Calculated properties

Formula; Space group; Case; Theory; Result; measured
ordered Ta0.5Nb0.5C; C2/m; uniaxial strain ∥ [001]: +1.6%; PET-OMat-S (machine-learned potential); cell volume per atom 11.4 A^3/atom; -
Mo-Ir compound MoIr; R-3m; -; PBEsol; "electronic DOS in a window of about ±0.2 eV centered on the Fermi energy 0.793 states/eV per atom; Fermi velocity averaged over the Fermi surface 6.360 10⁵ m/s; Voigt–Reuss–Hill shear modulus 174.6 GPa; VRH-averaged elastic modulus E 445.5 GPa; elastic stiffness constant C11 583.8 GPa; elastic stiffness constant C12 247.2 GPa"; -
α-Pt2Si; -; under biaxial strain of -0.5% in the (001) plane; PBE; "electronic DOS in a window of about ±0.2 eV centered on the Fermi energy 0.254 states/eV per atom; Fermi velocity averaged over the Fermi surface 10.47 10⁵ m/s; total energy per atom referenced to zero strain 0.703 meV per atom; average in-plane stress (tensile positive) -1.542 GPa"; -
ScCu2InO4 (scandium copper indium oxide); P312; -; PBEsol; theoretical lowest direct band-gap energy E_dir 1.275 eV; -
Pt-Cu-Al compound PtCu3Al; R3m; -; EAM (force field); "elastic stiffness constant C44 25.20 GPa; VRH Poisson's ratio 0.368; speed of sound (longitudinal, polycrystalline) 3.745 km/s; transverse acoustic velocity vT in polycrystalline form 1.709 km/s; elastic-constant Debye temperature TD 243.0 K"; -
ZrTi3O8; C222; +0.8% biaxial strain in the (010) plane; rigid-ion Morse (force field); cell volume per atom 12.2 A^3/atom; -
face-centered cubic Pd; -; -; LAK; "elastic stiffness constant C44 47.95 GPa; VRH Poisson's ratio 0.401; speed of sound (longitudinal, polycrystalline) 3.929 km/s; transverse acoustic velocity vT in polycrystalline form 1.599 km/s; elastic-constant Debye temperature TD 212.4 K"; C44 71.2 GPa (fcc, 0 K), Poisson's ratio 0.39 (fcc, 298 K, annealed), longitudinal speed of sound 4540 m/s (fcc, 293 K), transverse speed of sound 2.005 km/s (cubic, 0 K), Debye temperature 275 K (fcc, calorimetric, approximate)
Mg5Co9P7 (magnesium cobalt phosphide); P-6; -; PBEsol; electronic DOS in a window of about ±0.4 eV centered on the Fermi energy 0.635 states/eV per atom; -
HfZr2CN2; Immm; -; revPBE; electronic DOS in a window of about ±0.2 eV centered on the Fermi energy 0.274 states/eV per atom; -
Cs2PtI6 (cesium platinum iodide); Fm-3m; -; r²SCAN; theoretical electronic band gap 0.74 eV; band gap 1.3 eV (powder, experimental gap)
Hg3Cd3SeTe5; P3m1; -; PET-OMat-S (machine-learned potential); lowest ω_opt(Γ) (< 0 if imaginary) 16.08 cm^-1; -
2H-CuGaO2; -; -; PBE; lowest ω_opt(Γ) (< 0 if imaginary) 52.59 cm^-1; -